First-principles data

DFT-PBEsol gives WMoSi2C4 (space group P3m1) a lattice parameter a of 3.088 Å, a lattice constant c of 11.02 Å, a density ρ of 7.005 g/cc and a mean NN distance of 1.917 Å. DFT (r2SCAN) predicts that Ag2CuAl (space group P4mm) has a lattice parameter a of 3.019 Å, a lattice constant c of 6.641 Å, a density ρ of 8.404 g/cc and a mean NN distance of 2.613 Å. DFT (r2SCAN) predicts that HfO2 (space group P42/nmc, tetragonal) has a lattice parameter a of 3.561 Å, a lattice constant c of 5.173 Å, a density ρ of 10.65 g/cc, a mean NN distance of 2.051 Å, a d_min(O–first shell) of 2.051 Å and a first-shell O bond distance (max.) of 2.051 Å. In the lab, HfO2 (phase not stated) shows a density of 10 g/cm³. DFT (r2SCAN) gives Sc2InN3 (space group P21/m, monoclinic) a lattice parameter a of 5.566 Å, a b-axis length of 3.239 Å, a lattice constant c of 7.903 Å, a density ρ of 5.751 g/cc, a mean NN distance of 2.245 Å and an angle between the a and c axes of the conventional cell of 90.42 °. r2SCAN+D3(BJ) predicts that SrCdAsI (space group R-3m, rhombohedral) ((0001) biaxial strain, ε = -2%) has a lattice parameter a of 4.418 Å, a lattice constant c of 44.60 Å, a density ρ of 5.311 g/cc, a mean NN distance of 2.946 Å, a d_min(Cd–first shell) of 2.700 Å and a first-shell Cd bond distance (max.) of 2.828 Å. hybrid DFT (HSE06) gives Ca2LaBiO6 (space group R-3, rhombohedral) a lattice parameter a of 5.992 Å, a lattice constant c of 14.74 Å, a density ρ of 5.696 g/cc and a mean NN distance of 2.175 Å. DFT (r2SCAN) gives LiNbO2 (space group R3m, rhombohedral) a lattice parameter a of 2.895 Å, a lattice constant c of 15.88 Å, a density ρ of 5.699 g/cc and a mean NN distance of 2.105 Å. hybrid DFT (HSE06) predicts that SrPtWO6 (space group P312, trigonal) has a lattice parameter a of 5.229 Å, a lattice constant c of 5.351 Å, a density ρ of 7.372 g/cc and a mean NN distance of 1.996 Å. HSE06+D3 gives montroydite (HgO) (space group Pnma) a lattice parameter a of 6.648 Å, a b-axis length of 5.715 Å, a lattice constant c of 3.626 Å, a density ρ of 10.44 g/cc, a mean NN distance of 2.028 Å and a d_min(Hg–first shell) of 2.028 Å. Measurements on it find a = 6.612, b = 5.52, c = 3.521 Å (on the paper's own axes) and a density of 11.14 g/cm³ (293 K, red form). DFT-PBEsol gives delafossite AgInO2 (space group R-3m, rhombohedral) a lattice parameter a of 3.283 Å, a lattice constant c of 18.82 Å, a density ρ of 7.223 g/cc, a mean NN distance of 2.090 Å, a d_min(Ag–first shell) of 2.060 Å and a first-shell Ag bond distance (max.) of 2.060 Å. Experimentally, it has a = 3.277, c = 18.887 Å (3-layer polytype, powder XRD). hybrid DFT (HSE06) gives ScInSe2 (space group P63/mmc, hexagonal) ((0001) biaxial strain, ε = -2%) a lattice parameter a of 3.827 Å, a lattice constant c of 15.61 Å, a density ρ of 5.330 g/cc, a mean NN distance of 2.831 Å, a d_min(Sc–first shell) of 2.700 Å and a first-shell Sc bond distance (max.) of 2.700 Å. DFT (r2SCAN) predicts that CaRu2Al3 (space group P4/mmm, tetragonal) has a lattice parameter a of 3.085 Å, a lattice constant c of 10.34 Å, a density ρ of 5.452 g/cc and a mean NN distance of 2.641 Å. DFT (r2SCAN) predicts that B2 YAl has a lattice parameter a of 3.602 Å, a density ρ of 4.118 g/cc and a mean NN distance of 3.119 Å. Experimentally, it has a = 3.754 Å (CsCl type, 298 K). Experimentally, YAl (Cmcm) has a density of 3.921 g/cm³ (X-ray density). hybrid DFT (HSE06) predicts that high-pressure clinoenstatite (MgSiO3) (space group C2/c) (-1.5% biaxial strain in the (001) plane) has a lattice parameter a of 9.285 Å, a b-axis length of 8.720 Å, a lattice constant c of 5.017 Å, a density ρ of 3.357 g/cc, a mean NN distance of 1.693 Å and a d_min(O–first shell) of 1.582 Å. When unstrained MgSiO3 (phase not stated) is measured, the density is 3.192 g/cm³ (298 K, monoclinic crystals). DFT (r2SCAN) predicts that HgMg3Se4 (space group P-43m) has a lattice parameter a of 6.003 Å, a density ρ of 4.524 g/cc, a mean NN distance of 2.587 Å and a mean nearest-neighbour (NN) distance of selenium for a coordination number of 4 of 2.600 Å. hybrid DFT (HSE06) predicts that Cu2ZnSiSSe3 (space group Cm) (+0.8% biaxial strain in the (001) plane) has a lattice parameter a of 7.762 Å, a b-axis length of 7.829 Å, a lattice constant c of 6.685 Å, a density ρ of 4.891 g/cc, a mean NN distance of 2.278 Å and a d_min(Se–first shell) of 2.295 Å. DFT (r2SCAN) gives RbBrCl2 (space group P63/mmc, hexagonal) a lattice parameter a of 5.357 Å, a lattice constant c of 14.56 Å, a density ρ of 2.168 g/cc and a mean NN distance of 2.641 Å. r2SCAN+rVV10 predicts that ZrSe2 (space group R-3m, rhombohedral) has a lattice parameter a of 3.791 Å, a lattice constant c of 19.05 Å, a density ρ of 5.235 g/cc and a mean NN distance of 2.692 Å. In experiments on ZrSe2 (hexagonal, P-3m1), the density is 5.48 g/cm³. hybrid DFT (HSE06) predicts that Ba2SSe (space group R-3m, rhombohedral) (-2.4% strain applied along the [0001] axis) has a lattice parameter a of 4.641 Å, a lattice constant c of 22.05 Å, a density ρ of 4.672 g/cc, a mean NN distance of 3.232 Å, a d_min(Ba–first shell) of 3.215 Å and a first-shell Ba bond distance (max.) of 3.284 Å. DFT (r2SCAN) predicts that SnSiO4 (space group C2221) has a lattice parameter a of 7.208 Å, a b-axis length of 7.220 Å, a lattice constant c of 7.416 Å, a density ρ of 3.628 g/cc and a mean NN distance of 1.679 Å. r2SCAN+D3(BJ) gives W2MoS5Se (space group Cm, monoclinic) a lattice parameter a of 16.58 Å, a b-axis length of 3.190 Å, a lattice constant c of 6.526 Å, a density ρ of 7.047 g/cc, a mean NN distance of 2.415 Å and an angle between the a and c axes of the conventional cell of 106.3 °. DFT (r2SCAN) gives RbAgSeTe2 (space group C2/c, monoclinic) a lattice parameter a of 7.028 Å, a b-axis length of 11.17 Å, a lattice constant c of 8.703 Å, a density ρ of 5.254 g/cc, a mean NN distance of 2.882 Å and an angle between the a and c axes of the conventional cell of 102.5 °. DFT (r2SCAN) predicts that Y2ZnAl (space group Immm, orthorhombic) has a lattice parameter a of 5.074 Å, a b-axis length of 5.077 Å, a lattice constant c of 7.188 Å, a density ρ of 4.845 g/cc, a mean NN distance of 3.109 Å and a mean nearest-neighbour (NN) distance of aluminum for a coordination number of 8 of 3.110 Å. DFT (r2SCAN) gives V2Ni4Al3Ga3 (space group I4/mmm) a lattice parameter a of 3.851 Å, a lattice constant c of 20.23 Å, a density ρ of 6.938 g/cc and a mean NN distance of 2.516 Å. DFT (r2SCAN) predicts that Ta8Al (space group I4/mmm, tetragonal) ((001) biaxial strain, ε = +1%) has a lattice parameter a of 9.776 Å, a lattice constant c of 3.381 Å, a density ρ of 15.15 g/cc, a mean NN distance of 2.847 Å, a d_min(Al–first shell) of 2.851 Å and a first-shell Al bond distance (max.) of 2.851 Å. DFT (r2SCAN) predicts that SrPb4Se2S3 (space group Immm) has a lattice parameter a of 4.302 Å, a b-axis length of 6.070 Å, a lattice constant c of 21.50 Å, a density ρ of 6.926 g/cc and a mean NN distance of 3.012 Å. DFT (r2SCAN) gives Nb5Ni (space group Cmmm, orthorhombic) a lattice parameter a of 4.571 Å, a b-axis length of 13.32 Å, a lattice constant c of 3.304 Å, a density ρ of 8.640 g/cc, a mean NN distance of 2.723 Å and a d_min(Ni–first shell) of 2.721 Å. DFT (r2SCAN) gives ScInBiO2 (space group I4mm) (+1.2% biaxial strain in the (001) plane) a lattice parameter a of 3.777 Å, a lattice constant c of 13.04 Å, a density ρ of 7.158 g/cc, a mean NN distance of 2.355 Å, a d_min(Bi–first shell) of 3.361 Å and a first-shell Bi bond distance (max.) of 3.790 Å. DFT (r2SCAN) predicts that MgLu3O (space group Pm-3m, cubic) ((111) biaxial strain, ε = +3%) has a lattice parameter a of 4.762 Å, a density ρ of 8.704 g/cc, a mean NN distance of 2.569 Å, a d_min(Lu–first shell) of 2.381 Å, a first-shell Lu bond distance (max.) of 2.381 Å and a perpendicular strain ε_⊥ along the (111) normal of -1.282 %. hybrid DFT (HSE06) predicts that Sc2YAl2N5 (space group R3m) (+1.5% biaxial strain in the (0001) plane) has a lattice parameter a of 3.164 Å, a lattice constant c of 37.88 Å, a density ρ of 4.593 g/cc, a mean NN distance of 2.200 Å, a d_min(Al–first shell) of 2.135 Å and a first-shell Al bond distance (max.) of 2.160 Å. DFT-PBEsol gives Mn5Si (space group Cmmm, orthorhombic) (P = 4 GPa) a lattice parameter a of 3.860 Å, a b-axis length of 8.391 Å, a lattice constant c of 3.865 Å, a density ρ of 8.033 g/cc, a mean NN distance of 2.378 Å and a d_min(Mn–first shell) of 2.371 Å. DFT (r2SCAN) gives RhCuTe4 (space group P2/m, monoclinic) a lattice parameter a of 5.409 Å, a b-axis length of 3.970 Å, a lattice constant c of 7.194 Å, a density ρ of 7.276 g/cc, a mean NN distance of 2.622 Å and a mean nearest-neighbour (NN) distance of rhodium for a coordination number of 6 of 2.664 Å.